First-principles data

r2SCAN+rVV10 run on AgSbTe2 in P-3m1 finished: net magnetic moment = 0.00 μB/atom
DFT-r2SCAN run on MnFeSi in Pnma, (012) surface finished: surface energy = 2.08 J/m2
r2SCAN+rVV10 run on YSe2F in P21/c finished: formation energy = -2.40 eV/atom
DFT-r2SCAN run on Be23Si5N22 in Pm finished: shear modulus = 178 GPa, Young's modulus = 424 GPa
DFT-r2SCAN run on TcAs3 in Pnma, (301) face finished: surface energy = 1.06 J/m2
r2SCAN+rVV10 run on Mg2NiP2 in Pnma finished: volume = 15.5 Å³/atom
DFT-r2SCAN run on Sr7V8O24 in Pm-3m finished: shear modulus = 123 GPa, Young's modulus = 306 GPa
DFT-r2SCAN run on SrNi2B2 in Cmcm finished: formation energy = -0.39 eV/atom
DFT-r2SCAN run on Li2CdGe in Fm-3m finished: net magnetic moment = 0.00 μB/atom
DFT-r2SCAN run on MgAlGeN3 in P21 finished: density = 4.09 g/cm³, energy above competing phases = 31 meV/atom, cohesive energy = 4.93 eV/atom
DFT-r2SCAN run on Sc2GaP in Cmcm finished: density = 4.06 g/cm³, energy above competing phases = 8 meV/atom, cohesive energy = 4.75 eV/atom, states at Fermi level = 0.47 per eV per atom
DFT-r2SCAN run on InRhVO6 in P-1 finished: formation energy = -1.63 eV/atom
r2SCAN, of the electrons alone, at long wavelengths run on Ag2HgZnCl4 in I-42m finished: refractive index = 1.912, birefringence = 0.109
DFT-r2SCAN run on Ca2ScSbO6 in P21/c, (001) surface finished: surface energy = 1.39 J/m2
r2SCAN+rVV10 run on indium monobismuthide (InBi) in Pnma finished: volume = 31.9 Å³/atom; vs measured: InBi (P4/nmm): volume 29.88 Å³/atom (diffraction)
DFT-r2SCAN run on InTiN2 in P3 finished: density = 6.11 g/cm³, energy above competing phases = 111 meV/atom, cohesive energy = 5.09 eV/atom, states at Fermi level = 0.19 per eV per atom
DFT-r2SCAN run on Zr4PtSi4 in C2/m finished: shear modulus = 101 GPa, Young's modulus = 250 GPa
DFT-r2SCAN run on ZrMnRu4Ga4 in P4/mmm finished: bulk modulus = 175 GPa
r2SCAN+rVV10 run on PbSc2Se4 in Pnma finished: volume = 24.4 Å³/atom
DFT-HSE06 run on NiAs-type nickel monosulfide finished: computed band gap = 2.16 eV; vs measured: band gap 0.15 eV (hexagonal NiAs-type, low-temperature phase, single crystal, optical reflectivity)
r2SCAN+rVV10 run on CuP in I4/mmm, no spin finished: density = 4.66 g/cm³, cohesive energy = 3.87 eV/atom, states at Fermi level = 0.383 per eV per atom
DFT-r2SCAN run on Ta3Fe6ZnGeSb in Imm2 finished: density = 11.57 g/cm³, energy above competing phases = 148 meV/atom, cohesive energy = 5.00 eV/atom, states at Fermi level = 0.41 per eV per atom
r2SCAN+U run on PbCu2O4 in I41/a finished: net magnetic moment = 0.00 μB/atom
r2SCANh run on Ba2Ag2PbBi2Te4 in R-3m finished: computed least direct gap = 0.17 eV, density = 6.70 g/cm³, energy above competing phases = 80 meV/atom
DFT-r2SCAN run on La5RuTl2 in Pbam, (010) face finished: work function = 2.92 eV
r2SCAN+rVV10 run on PtN2O7 in P-1 finished: formation energy = -0.32 eV/atom
DFT-r2SCAN run on Nb3Al2C in P4_132 finished: volume = 14.9 Å³/atom
DFT-r2SCAN run on ScSbO4 in P2/c finished: volume = 11.7 Å³/atom
DFT-r2SCAN run on Hf2Ti3Co2Pd13 in P4/mmm (remark: the magnetic order is undecided) finished: largest atomic moment = 1.36 μB, magnetisation = 0.05 T, size of the spin polarisation at Fermi level = 66 %
r2SCAN+U run on orthorhombic Ni4Nb2O9 in Pbcn, (101) face finished: surface energy = 1.37 J/m2
r2SCAN+DMFT at 600 K, paramagnetic run on Ba5Mo3Tc2O15 in R-3m, double counting: following, bands: r2scan, kelvin: 600 finished: paramagnet's gap by DMFT = 0.0 eV, lasting local moment by DMFT = 1.64 μB, instantaneous local moment by DMFT = 2.27 μB
DFT-r2SCAN run on YAu3O3 in P2_1/m (remark: the magnetic order is undecided) finished: largest atomic moment = 0.17 μB, magnetisation = 0.00 T, size of the spin polarisation at Fermi level = 0.00 %, lead of parallel spins over the best other order = -2 meV per magnetic atom